First-principles data

CuAu-ordered Ga2PAs (P-4m2) by PBEsol -> frequency of the lowest Γ-point optical mode (negative values denote imaginary frequencies) 85.51 cm⁻¹
FeRu (Pm-3m) by MACE-MPA-0 (machine-learned potential) (remark: without LO-TO splitting) -> highest optical phonon frequency at Γ 175 cm⁻¹
ZrPtSi2 (Pmc2_1) by PET-OMAD-S (machine-learned potential) -> frequency of the lowest Γ-point optical mode (negative values denote imaginary frequencies) 61.17 cm⁻¹
Ca4Te3Se (Pm-3m) by PBEsol -> a 6.204 Å, crystal density 4.325 g cm⁻³, mean nearest-neighbour distance 3.102 Å
titanium orthosilicate (P-3m1), lattice parameters set to HfSiO4 values by PBE+U -> hole eff. mass (directional harmonic avg.) 1.584 m₀
GaTaS2Se2 (Pm) by r²SCAN+rVV10 (remark: doubtful: it includes the strain energy of another functional's geometry) -> ΔH_f -0.81 eV atom⁻¹
GeSb2Te4, sheet by HSE06@PBE -> theoretical lowest direct band-gap energy E_dir 0.892 eV
PtSeTe (P3m1), pressure: 1 GPa by PBE+D3(BJ) -> change in cell volume -1.339 %
cubic perovskite cesium strontium trifluoride by PBE -> crystal density 4.087 g cm⁻³, mean nearest-neighbour distance 2.616 Å, a 4.831 Å, ⟨d⟩ from the Sr site to its 6 NNs 2.416 Å [expt.: a = 4.75 Å]
In3Li5O4 (Pm) by PBEsol -> volume 14.3 Å^3/atom
titanium(III) nitride, uniaxial strain ∥ [111]: +1.5% by PBE -> a 4.260 Å, crystal density 5.317 g cm⁻³, mean nearest-neighbour distance 2.130 Å, shortest Ti nearest-neighbour distance 2.130 Å, d_max from Ti to its first coordination shell 2.130 Å, ⟨ε_⊥⟩ -0.379 % [expt.: unstrained TiN (Fm-3m): density 5.43 g/cm³ (theoretical (fully dense) value); unstrained TiN (cubic, Fm-3m): a = 4.24 Å (298 K)]
niobium(IV) oxide (Fm-3m) by PBEsol -> N(E) within ~0.2 eV of E_F 1.160 states/eV per atom, mean carrier speed at the Fermi energy 1.940 10⁵ m/s, relative total energy (C2/m phase taken as zero) 169.5 meV/atom
chromium(III) oxide chloride, sheet by PBEsol -> electron band mass 0.95 m₀
CaZrIn3Sn3 (P4mm) by PBE -> ΔH_f -0.25 eV atom⁻¹
PtRhAl4 (P4/mmm) by r²SCAN+rVV10 -> N(E) within ~0.2 eV of E_F 0.390 states/eV per atom
MnI2 (P-3m1) by rev-vdW-DF2 (remark: not the ground state) -> a 4.101 Å, c lattice constant 6.775 Å, crystal density 5.197 g cm⁻³, mean nearest-neighbour distance 2.890 Å, shortest I nearest-neighbour distance 2.890 Å, d_max from I to its first coordination shell 2.890 Å [expt.: a = 4.16, c = 6.82 Å (CdI2 type), density 5.01 g/cm³]